At the PBEsol level, In2Ga2B4AsP7 (P1) (P1 order with 32% unlike pairs) (remark: doubtful: a label or description may not fit the structure that was computed) shows a ΔEf of -0.12 eV per atom.
At the r2SCAN+rVV10 level, ScMnPd4 (F-43m, No. 216) shows an average DOS within approximately ±0.2 eV of the Fermi level of 0.488 states/eV per atom, a spin polarisation near the Fermi level of -19.78 % and a largest local spin magnetic moment μ_spin of 4.374 μ_B.
According to r²SCAN, B8 beryllium selenide (under 2 GPa pressure) has a volume of 14.5 Å3/atom.
According to SCAN+rVV10, Nb2MoNi (P4/mmm, No. 123) has a ΔEf of -0.10 eV per atom.
According to HISS, V2CrCu (P4/mmm, No. 123) has a Debye temperature (elastic) of 459.1 K.
At the PET-OMat-S (machine-learned potential) level, Mn3Co5Pd2 (P3m1) shows a lowest optical phonon frequency at Γ (imaginary shown as negative) of 44.76 cm-1.
According to PET-OMat-S (machine-learned potential), CdGe2 (R-3m, No. 166) has a ΔEf of 0.19 eV per atom.
In experiments on unstrained Co (P63/mmc), the saturation moment per atom is 1.7 μB (0 K). According to HISS, Co (P4132) (-3.6% biaxial strain in the (001) plane, other dimensions held) has a total magnetic moment per atom of 1.83 μB/atom.
According to PET-OMat-S (machine-learned potential), CoCu (P-3m1, No. 164) has a K0 of 165 GPa.
According to r²SCAN, OsAg2CuO4 (P2/m, No. 10) has a volume of 12.7 Å3/atom.
According to r²SCAN, Pt2In3 (P-3m1, No. 164) (uniaxially strained by -4.5% along [0001]) (remark: doubtful) has a strain energy per atom of 20.70 meV per atom.
According to HSE06, Ca3Hf2S7 (I4/mmm) has a calculated E_gap of 1.04 eV.
At the OFR2 level, W2NiAl3 (R-3m, No. 166) shows an average DOS within approximately ±0.2 eV of the Fermi level of 0.424 states/eV per atom.
According to r²SCAN, AsS2 (P-3m1, No. 164) (remark: doubtful) has an average electron speed at the Fermi level of 4.606 10⁵ m/s.
According to HSE06, SnMoS2Se2 (P-3m1, No. 164) has a calculated E_gap of 0.00 eV.
When BN (hexagonal layered, P63/mmc) is measured, the smallest direct gap is 6.36 eV (film, 300 K, photocurrent excitation spectroscopy). According to HSE06, boron nitride (P-6m2, No. 187) (uniaxially strained by +3% along [1-100]) has a calculated min. direct gap of 5.714 eV.
According to MACE-MPA-0+D3(BJ) (machine-learned potential), InF3 (R-3c) (-1% biaxial strain in the (0001) plane) has a strain energy per atom of 0.246 meV per atom and an average in-plane stress (tensile positive) of -0.265 GPa.
According to HSE06, La6AsP4Bi (C2/m, No. 12) has a calculated E_gap of 0.00 eV.
According to BEEF-vdW, ordered PbMgS0.5Se1.5 (P4mm, No. 99) has a lowest optical phonon frequency at Γ (imaginary shown as negative) of -90.67 cm-1.
According to HSE06, La2YScO6 (P-6m2, No. 187) (uniaxially strained by -2% along [0001]) has a calculated E_gap of 3.04 eV.
According to r²SCAN, ordered MgSi0.5Ge0.5O3 (P1, No. 1) (+1.5% strain along the [001] axis, no transverse cell relaxation) (remark: doubtful) has a hole effective mass (harmonic mean over directions) of 1.671 m0.
At the LDA level, ZrCrSe4 (P2/m, No. 10) shows a total magnetic moment per atom of 0.37 μB/atom.
According to LDA+SOC, hexagonal GST (+4.5% [1-100]/[0001] shear strain) (remark: doubtful: the k-mesh, or the interpolation on it, may be too coarse) has an average DOS within approximately ±0.2 eV of the Fermi level of 0.128 states/eV per atom.
At the PBEsol level, AuCuIn2Bi4 (P3m1, No. 156) shows a volume of 26.8 Å3/atom.
At the OFR2 level, Hf2Ni2Au (P4/mbm) shows an average DOS within approximately ±0.2 eV of the Fermi level of 0.541 states/eV per atom.
At the PBEsol level, Au2AgPd2Zn2 (C2/m) shows a Debye temperature (elastic) of 218.1 K.
At the LDA level, VHf3S4Te4 (P3m1, No. 156) (+3.6% [11-20]/[0001] shear strain) shows an average DOS within approximately ±0.4 eV of the Fermi level of 0.432 states/eV per atom, a spin polarisation near the Fermi level of 19.12 % and a largest local spin magnetic moment μ_spin of 0.906 μ_B.
According to PBEsol, TiWCu2Rh2 (Imm2, No. 44) has a lowest optical phonon frequency at Γ (imaginary shown as negative) of -90.87 cm-1.
At the PBEsol+DMFT level, Mn5Pd (P-3m1, No. 164) shows a calculated E_gap of 0.00 eV.
At the HSE06 level, InGa6P4Sb3 (Cm, No. 8) (uniaxially strained by +1.5% along [010]) shows a calculated E_gap of 0.81 eV.
At the MACE-MPA-0 (machine-learned potential) level, V2MnGa (Ama2, No. 40) shows a Voigt–Reuss–Hill shear modulus of 39.28 GPa, a VRH-averaged elastic modulus E of 104.8 GPa, a Poisson's ratio (Voigt–Reuss–Hill average) of 0.334, a longitudinal acoustic velocity (polycrystalline average) of 4.675 km/s, a polycrystalline transverse sound velocity of 2.336 km/s and a Debye temperature (elastic) of 331.3 K.
At the HSE06 level, CeZnMg (P6_3/mmc, No. 194) shows a calculated E_gap of 0.00 eV.